{"compound": "trigonal ScZr3Sn2C2 (scandium zirconium tin carbide)", "space_group": "P3m1", "method": "DFT-r2SCAN", "intrinsic resistivity at 300 K [μΩ cm]": 23}
{"compound": "hexagonal WNiP (tungsten nickel phosphide)", "space_group": "P-62m", "method": "PBEsol with spin–orbit coupling", "intrinsic resistivity at 300 K [μΩ cm]": 110}
{"compound": "rhombohedral Ti5Al2C3 (titanium aluminum carbide)", "space_group": "R-3m", "method": "DFT-r2SCAN", "intrinsic resistivity at 300 K [μΩ cm]": 16}
{"compound": "hexagonal Cu3 Ge1 Sc3 Si2", "space_group": "P-62m", "method": "DFT-r2SCAN", "intrinsic resistivity at 300 K [μΩ cm]": 29}
{"compound": "hexagonal TbRu3B2 (terbium ruthenium boride)", "space_group": "P6/mmm", "method": "DFT-r2SCAN", "intrinsic resistivity at 300 K [μΩ cm]": 37}
{"compound": "L12 MnPd3", "space_group": "Pm-3m", "method": "DFT-PBEsol", "intrinsic resistivity at 300 K [μΩ cm]": 17}
{"compound": "monoclinic Cr3Te4", "method": "DFT-PBEsol", "intrinsic resistivity at 300 K [μΩ cm]": 55, "lab value": "resistivity 1000 μΩ cm (300 K)"}
{"compound": "tetragonal Zr2IrSi2 (zirconium iridium silicide)", "space_group": "P4/mbm", "method": "DFT-r2SCAN", "intrinsic resistivity at 300 K [μΩ cm]": 78}
{"compound": "Heusler Cu2ZrAl", "method": "DFT-r2SCAN", "intrinsic resistivity at 300 K [μΩ cm]": 17}
{"compound": "tetragonal KRh2As2 (potassium rhodium arsenide)", "space_group": "I4/mmm", "method": "DFT-r2SCAN", "intrinsic resistivity at 300 K [μΩ cm]": 24}
{"compound": "tetragonal intermetallic SrAu4Cd2", "space_group": "I4/mmm", "method": "PBEsol with spin–orbit coupling", "intrinsic resistivity at 300 K [μΩ cm]": 13}
{"compound": "orthorhombic ScNiGe (scandium nickel germanide)", "space_group": "Pnma", "method": "DFT-r2SCAN", "intrinsic resistivity at 300 K [μΩ cm]": 33}
{"compound": "rhombohedral HfTiN2 (hafnium titanium nitride)", "space_group": "R-3m", "method": "PBEsol with spin–orbit coupling", "intrinsic resistivity at 300 K [μΩ cm]": 17}
{"compound": "TmMgIn", "space_group": "P-62m", "method": "DFT-r2SCAN", "intrinsic resistivity at 300 K [μΩ cm]": 27}
{"compound": "orthorhombic intermetallic Pd2In", "space_group": "Pnma", "method": "DFT-r2SCAN", "intrinsic resistivity at 300 K [μΩ cm]": 11}
{"compound": "BaPtGe", "space_group": "P213", "method": "DFT-r2SCAN", "intrinsic resistivity at 300 K [μΩ cm]": 36}